Simulation summary

## InOF (Fddd), +4.5% shear, axes [100] and [010]
HSE06@PBE results
calculated bandgap energy: 2.98 eV

## ordered Mg0.75Zn0.25O (Cmmm)
GW (G₀W₀@PBE) results
calculated bandgap energy: 5.63 eV

## 6R-PbI2 (R-3m)
rVV10 results
calculated bandgap energy: 1.99 eV
measured: PbI2 (hexagonal, P-3m1): band gap = 2.3 eV (300 K, direct)

## ordered In0.5Ga0.5Se (I222)
PBE results
calculated bandgap energy: 0.00 eV

## pyrite-type ZnSe2 (Pa-3)
HSE06 results
calculated bandgap energy: 1.66 eV

## scheelite-type NaO4I (I41/a)
GW (G₀W₀@PBE) results
calculated bandgap energy: 4.32 eV

## KBiHf2O6 (C2/m)
PBE results
calculated bandgap energy: 3.05 eV

## SiO2 (Pna21), uniaxial [010] strain of +3.6%, laterally clamped
AM05 results
calculated bandgap energy: 6.11 eV
measured: unstrained SiO2 (phase not stated): band gap = 9.0 eV (indirect)

## TaVO5 (I4mm), under an applied pressure of 4 GPa
rev-vdW-DF2 results
calculated bandgap energy: 0.16 eV

## Si8C7Ge (Pm)
PBE+D3 results
calculated bandgap energy: 0.00 eV

## SnSrZr2O6 (Amm2)
r2SCAN results
calculated bandgap energy: 3.79 eV

## delafossite ScCuO2 (R-3m), +2.25% shear, axes [11-20] and [1-100]
PBE results
calculated bandgap energy: 2.15 eV
measured: unstrained ScCuO2 (3-layer polytype, R-3m): optical gap = 3.88 eV (powder, UV-vis absorption spectra)

## Hf2SnPtS8 (P2/m)
GW (G₀W₀@PBE) results
calculated bandgap energy: 1.43 eV

## Ga2AlP3 (P3m1), under uniaxial strain of +1% in the [0001] direction
SCAN results
calculated bandgap energy: 1.85 eV

## brucite MgH2O2 (P-3m1)
HSE06@PBE results
calculated bandgap energy: 6.35 eV

## TiSi2GeO8 (P-1), under an applied pressure of 8 GPa
GW (G₀W₀@PBEsol) results
calculated bandgap energy: 4.01 eV

## MoTe2, sheet, +1% biaxial strain in its plane
PBE+SOC results
calculated bandgap energy: 1.00 eV

## delta′-NbN (P63/mmc)
rSCAN results
calculated bandgap energy: 0.00 eV
measured: NbN (Fm-3m): band gap = 0 eV (a metal, no gap)

## GeTe, two-dimensional structure
PBE results
calculated bandgap energy: 0.87 eV

## Pb3Si2C3 (Pm)
PBEsol results
calculated bandgap energy: 0.00 eV

## NaO (P-62m), biaxially strained by -2.4% in the (11-20) plane
PBE0@PBE results
calculated bandgap energy: 4.69 eV

## PbGeSiN4 (I212121)
RPBE results
calculated bandgap energy: 0.60 eV

## ZnSnO2 (P4mm)
HSE06@PBE results
calculated bandgap energy: 2.24 eV

## Fe3Ni3AlSb (Amm2), -0.75% biaxial strain in the (001) plane
AM05 results
calculated bandgap energy: 0.00 eV

## Ti2CO6 (C222)
HSE06 results
calculated bandgap energy: 4.72 eV

## rhombohedral BaTiO3 (R3m), biaxially strained by +1.5% in the (0001) plane
HSE06 results
calculated bandgap energy: 4.14 eV
measured: unstrained BaTiO3 (tetragonal perovskite): band gap = 3.2 eV (approximate value)

## ordered Hf0.25Ti0.75 (Imm2), under uniaxial strain of +1.2% in the [100] direction
vdW-DF2 results
calculated bandgap energy: 0.00 eV

## ZnGeCSe (I212121)
PBE results
remark: doubtful: the gap is so narrow that the bands may be crossed or inverted
calculated bandgap energy: 0.09 eV

## TiNbSiGe (Pmm2), +2% (001) biaxial strain, out-of-plane dimension fixed
r2SCAN+rVV10 results
calculated bandgap energy: 0.00 eV

## ScAlN2 (P3m1), at 4 GPa
PBE results
calculated bandgap energy: 3.22 eV

## HAlO2 (Pmn21)
GW (G₀W₀@PBE) results
calculated bandgap energy: 8.84 eV

## TiCo6Pb3Si3 (P3m1)
AM05 results
calculated bandgap energy: 0.00 eV